crystal & space group & case & measured & theory & remark & result \\
\hline
rhombohedral Sb2Se2Te & R-3m & - & - & HSE06@PBE & - & theoretical VBM–CBM gap 0.45 eV \\
ScMnCo & Amm2 & -1% biaxial strain in the (100) plane & - & MACE-MPA-0 (machine-learned potential) & - & average volume per atom 13.7 Å³/atom \\
orthorhombic Zn3Na2GeAs4 & C222 & - & - & PET-OMat-S (machine-learned potential) & - & average volume per atom 22.3 Å³/atom \\
rock-salt LaP & Fm-3m & -3% biaxial strain in the (001) plane & unstrained LaP (Fm-3m): volume 27.18 Å³/atom (diffraction) & PBE+D3(BJ) & - & average volume per atom 25.6 Å³/atom \\
orthorhombic TaSb2BiO10 & Amm2 & - & - & LAK & - & theoretical lowest direct bandgap 1.675 eV \\
VSnS4 & P3m1 & spins alternating (10-10) planes & - & LDA & - & N(E) within ~0.4 eV of EF 0.504 states/eV per atom; maximum local spin moment 0.727 μB \\
wurtzite ZnSe & P63mc & +1.2% biaxial strain in the (10-10) plane & unstrained ZnSe (wurtzite, P63mc): band gap 2.8 eV (300 K, direct) & HSE06@PBE & - & theoretical VBM–CBM gap 2.01 eV \\
tetragonal ScAuTe2 & P4/mmm & - & - & PBE & - & N(E) within ~0.4 eV of EF 0.475 states/eV per atom \\
orthorhombic Ti7TaSi8 & Pmmm & - & - & LDA & - & ΔEf -0.58 eV/atom \\
orthorhombic YNa2Te2F & Cmmm & - & - & SevenNet-0 (machine-learned potential) & without LO-TO splitting & ω_max(Γ) 162 cm⁻¹ \\
monoclinic Mg2Cd3Se4Te & Cm & - & - & PBE & - & crystallographic density Dx 4.606 g/cm³; mean nearest-neighbour distance 2.650 Å; unit cell dimension a 14.56 Å; lattice constant b 4.401 Å; c 10.74 Å; lattice parameter β (conventional cell) 119.6 ° \\
rhombohedral AlTiO3 & R3c & uniaxially strained by +1% along [1-100] & - & PBEsol & - & theoretical VBM–CBM gap 0.00 eV \\
orthorhombic VLaLiAs2 & Pmmm & (010)-layered antiferromagnetic order & - & PBEsol & - & average volume per atom 19.1 Å³/atom \\
rhombohedral NbNa2NO6 & R32 & - & - & PBEsol & - & theoretical VBM–CBM gap 1.87 eV \\
MgNb2O6 & P21/c & - & - & PBEsol & - & average electron effective mass 2.66 mₑ \\
orthorhombic YGaLuN3 & Imm2 & - & - & PBE & - & average electron effective mass 0.34 mₑ \\
PbS & Fm-3m & on the lattice of PbSe & unstrained PbS (Fm-3m): Poisson's ratio 0.27 (polycrystal, PECS sintered), longitudinal speed of sound 3450 m/s (300 K, ultrasonic pulse-echo), transverse speed of sound 1900 m/s, or 1.9 km/s (300 K, ultrasonic pulse-echo); unstrained PbS (cubic NaCl, Fm-3m): Debye temperature 225 K (calorimetric, 3-D Debye fit to heat capacity, 50 K to room temperature) & LDA & - & Poisson's ratio from the Hill-averaged bulk and shear moduli 0.208; polycrystalline longitudinal elastic wave velocity vl 3.366 km/s; polycrystalline transverse sound velocity 2.045 km/s; Debye temperature (elastic) 224.1 K \\
tetragonal SnMn2BaO6 & P4/mmm & - & - & PBEsol & - & N(E) within ~0.2 eV of EF 0.230 states/eV per atom; spin polarization near EF 84.64 %; maximum local spin moment 2.881 μB \\
monoclinic Mo3W & P2/m & - & - & PBEsol & - & average volume per atom 15.4 Å³/atom \\
hexagonal AlGaIn2S6 & P-6m2 & under 2 GPa & - & GLLB-SC & - & average electron effective mass 0.20 mₑ \\
cubic RuMoSi & F-43m & - & - & PBE & doubtful: it includes the strain energy of another functional's geometry & ΔEf -0.22 eV/atom \\
MgCdWGeO6 & R3 & - & - & PBEsol & - & theoretical VBM–CBM gap 1.58 eV \\
trigonal AlGaInN3 & P3m1 & - & - & PBEsol & without LO-TO splitting & ω_max(Γ) 755 cm⁻¹ \\
tetragonal ZrHf3O8 & I-42m & - & - & r²SCAN & - & average volume per atom 11.1 Å³/atom \\
cubic perovskite TiSrO3 & - & uniaxially strained by +2% along [001] & - & optB88-vdW & doubtful & mh* (harmonic average over directions) 1.208 mₑ \\
chalcopyrite AgAlSe2 & I-42d & - & - & PBEsol & - & bulk modulus B 62 GPa \\
hexagonal Ni10ZrCa & P6/mmm & - & - & PET-OMat-S (machine-learned potential) & without LO-TO splitting & ω_max(Γ) 367 cm⁻¹ \\
tetragonal Zn3Sn3As4 & P-42m & - & - & PET-OMat-S (machine-learned potential) & - & average volume per atom 26.4 Å³/atom \\
GdNi2 & Fd-3m & - & - & PET-OMat-S (machine-learned potential) & - & ΔEf -0.40 eV/atom \\
trigonal In2GaN2As & P3m1 & - & - & MACE-MPA-0 (machine-learned potential) & - & frequency of the lowest Γ-point optical mode (negative values denote imaginary frequencies) 56.31 cm⁻¹ \\
Ag5CuSn2 & Pmm2 & +3% uniaxial strain along [100] & - & r²SCAN & - & N(E) within ~0.2 eV of EF 0.272 states/eV per atom; uniaxial tensile stress (negative in compression) 1.862 GPa \\
ScInN2 & R-3m & - & - & PBE & - & mh* (harmonic average over directions) 0.410 mₑ \\